First-principles data

Task: estimate the r2SCAN result for PbMg3S4 [R3m].
Answer: calculated lowest direct bandgap 1.972 eV

Q: What does HSE06@PBE give for Sr₂PbMgNb₂O₉ [P3̄m1, trigonal] (P = 15 GPa)?
A: The calculated lowest direct bandgap is 5.082 eV.

Q: What does LDA give for ordered Sn₀.₅Si₀.₅O₂ [P321, trigonal]?
A: The calculated lowest direct bandgap is 2.216 eV.

Q: What does PBE give for TlCl [F4̄3m, cubic]?
A: The calculated lowest direct bandgap is 3.341 eV.
When TlCl (Pm-3m) is measured, the smallest direct gap is 3.42 eV.

Q: What does HSE06 give for CdSeO4 [Cmcm]?
A: The calculated lowest direct bandgap is 3.893 eV.

Task: estimate the PBEsol result for rock-salt CsBr [Fm-3m] (-1.5% biaxial strain in the (001) plane).
Answer: calculated lowest direct bandgap 4.205 eV
Measurements on unstrained CsBr (Pm-3m) find a band gap of 7.18 eV.

Task: estimate the HSE06@PBE result for ordered Mo₀.₅W₀.₅O₃ [P4mm, tetragonal] (uniaxial strain ∥ [110]: -2.4%) (remark: doubtful: the cells may differ in a second way, such as a distortion that only some of them made, so their differences needn't come from the stated change).
Answer: calculated lowest direct bandgap 1.305 eV

Task: estimate the r²SCAN+D3(BJ) result for BP [R3̄m, rhombohedral].
Answer: calculated lowest direct bandgap 2.729 eV
In the lab, BP (F-43m) shows a smallest direct gap of 4.25 eV (film, photo- and electroreflectance).

Q: What does MS2 give for a 2D form of GeBiInTe₄?
A: The calculated lowest direct bandgap is 0.869 eV.

Task: estimate the r²SCAN+rVV10 result for WMo3Se8 [Pmm2].
Answer: calculated lowest direct bandgap 1.229 eV

Q: What does PBE give for InGa3N4 [P3m1] (on the lattice of InAl3N4)?
A: The calculated lowest direct bandgap is 0.876 eV.
Experimentally, In0.25Ga0.75N (alloy, wurtzite, P63mc) has a band gap of 2.71 eV (film, spectroscopic ellipsometry).

Q: What does HSE06@PBE give for ordered Hf₀.₅Zr₀.₅Cl₄ [P2, monoclinic]?
A: The calculated lowest direct bandgap is 5.232 eV.